{"formula": "Tl2Te3", "sg": "C2/c", "xc": "the RPA on the volume (on PBEsol's orbitals)", "equilibrium volume V_0 within the random phase approximation (RPA) [Å³/atom]": 33.38, "measured": "Tl2Te3 (Cc): volume = 32.91 Å³/atom (diffraction)"}
{"formula": "WOF4", "sg": "P-1", "xc": "r2SCAN+D4", "net spin moment [Bohr magnetons per atom]": 0.00}
{"formula": "YbMg2Sb2", "sg": "P-3m1", "xc": "PBE", "net spin moment [Bohr magnetons per atom]": 0.00}
{"formula": "NaPbGdCl6", "sg": "P-1", "xc": "r²SCAN", "volume [Å³/atom]": 27.2}
{"formula": "rhombohedral LaNiO3", "xc": "r²SCAN", "net spin moment [Bohr magnetons per atom]": 0.00}
{"formula": "Tl2AgVSe4", "sg": "Fddd", "xc": "r2SCAN+rVV10", "density ρ [g cm⁻³]": 6.68, "ΔE vs. competing phases [meV atom⁻¹]": -4, "cohesion energy [eV/atom]": 3.51}
{"formula": "BaSO4", "sg": "I4_1/amd", "xc": "DD-r2SCANH with spin-orbit coupling", "theoretical bandgap energy [eV]": 9.65}
{"formula": "PdSiBr8", "sg": "P-1", "xc": "r2SCAN+rVV10", "ΔE_f [eV/atom]": -0.56}
{"formula": "CsHg4P3", "sg": "P4/mmm", "xc": "r2SCAN+rVV10", "density ρ [g cm⁻³]": 8.25, "cohesion energy [eV/atom]": 1.74, "total density of states (TDOS) at E_F [per eV per atom]": 0.202}
{"formula": "Li5Mn2BiN2", "sg": "Cmcm", "xc": "r²SCAN", "theoretical bandgap energy [eV]": 0.00}
{"formula": "Au2TlP2", "sg": "Cmcm", "xc": "r2SCAN+rVV10", "net spin moment [Bohr magnetons per atom]": 0.00}
{"formula": "K3MnTe4Br", "sg": "I4/mcm", "xc": "PBE", "net spin moment [Bohr magnetons per atom]": 0.00}
{"formula": "RbAuBr2", "sg": "Pnma", "xc": "r2SCAN+rVV10", "G-modulus [GPa]": 3, "elastic modulus [GPa]": 8}
{"formula": "AlRuReO6", "sg": "P4_2nm", "xc": "r²SCAN", "ΔE_f [eV/atom]": -1.98}
{"formula": "rhombohedral perovskite CsGeCl3", "xc": "r²SCAN", "density ρ [g cm⁻³]": 3.17, "ΔE vs. competing phases [meV atom⁻¹]": -24, "cohesion energy [eV/atom]": 3.21, "measured": "CsGeCl3 (hexagonal): density = 3.15 g/cm³ (298 K)"}
{"formula": "AgBaSF", "sg": "P4/nmm", "xc": "HSE06", "theoretical direct gap E_g^dir [eV]": 2.52}
{"formula": "CoFeBO4", "sg": "Pnma", "xc": "r²SCAN", "ΔE_f [eV/atom]": -1.87}
{"formula": "Na2BeO2", "sg": "Ibam", "xc": "HSE06", "volume [Å³/atom]": 10.2, "measured": "Na2BeO2 (P21): volume = 11.89 Å³/atom (diffraction)"}
{"formula": "Cs2CaSnTe4", "sg": "I-42m", "xc": "r2SCAN+rVV10", "volume [Å³/atom]": 40.5}
{"formula": "orthorhombic LiMnO2", "xc": "r2SCAN+U+rVV10", "density ρ [g cm⁻³]": 4.29, "ΔE vs. competing phases [meV atom⁻¹]": 13, "measured": "density = 4.2 g/cm³ (orthorhombic)"}
{"formula": "K2TlH3S3", "sg": "R3", "xc": "r²SCAN", "net spin moment [Bohr magnetons per atom]": 0.00}
{"formula": "Pb2GaCl7", "sg": "P31m", "xc": "r2SCAN+rVV10", "ΔE_f [eV/atom]": -1.36}
{"formula": "HfMnP", "sg": "Pnma", "xc": "PBE with spin-orbit coupling in second variation", "orbital moment at the site with the largest magnetic moment (PBE) [Bohr magnetons]": 0.060}
{"formula": "KFeO2", "sg": "C2/c", "xc": "r2SCAN+U", "theoretical bandgap energy [eV]": 2.80}
{"formula": "Ba3Nb4O12", "sg": "P4/mmm", "xc": "r²SCAN", "volume [Å³/atom]": 14.0}
{"formula": "B2 TiOs", "sg": "Pm-3m", "xc": "derived from r2SCAN and from the RPA on formation and cohesion (on PBE's orbitals)", "formation-energy correction from the random phase approximation [eV/atom]": 0.09}
{"formula": "BeO", "sg": "Pbam", "xc": "r²SCAN", "G-modulus [GPa]": 155, "elastic modulus [GPa]": 376, "measured": "BeO (hexagonal, P63mc): Young's modulus = 380 GPa; BeO (wurtzite, P63mc): shear modulus = 165.33 GPa (298 K, Hill average from single-crystal constants, ultrasonic pulse)"}
{"formula": "NaRhS2", "sg": "P-3m1", "xc": "HSE06", "theoretical direct gap E_g^dir [eV]": 2.30}
{"formula": "TiNb2Zn", "sg": "P4_2/mmc", "xc": "r²SCAN", "density ρ [g cm⁻³]": 7.42, "ΔE vs. competing phases [meV atom⁻¹]": 71, "cohesion energy [eV/atom]": 4.81, "total density of states (TDOS) at E_F [per eV per atom]": 1.11}
{"formula": "BeSiO3", "sg": "Ibam", "xc": "G0W0 with the Bethe-Salpeter equation (from r2SCAN)", "lowest direct exciton energy (G0W0+BSE) [eV]": 8.53, "theoretical electron–hole binding energy counted in the optical gap E_opt [eV]": 0.95}
{"formula": "Co2V3O5(OH)3", "sg": "R3", "xc": "r²SCAN", "ΔE_f [eV/atom]": -1.79}
{"formula": "ScAuSb", "sg": "P6_3/mmc", "xc": "r²SCAN", "net spin moment [Bohr magnetons per atom]": 0.00}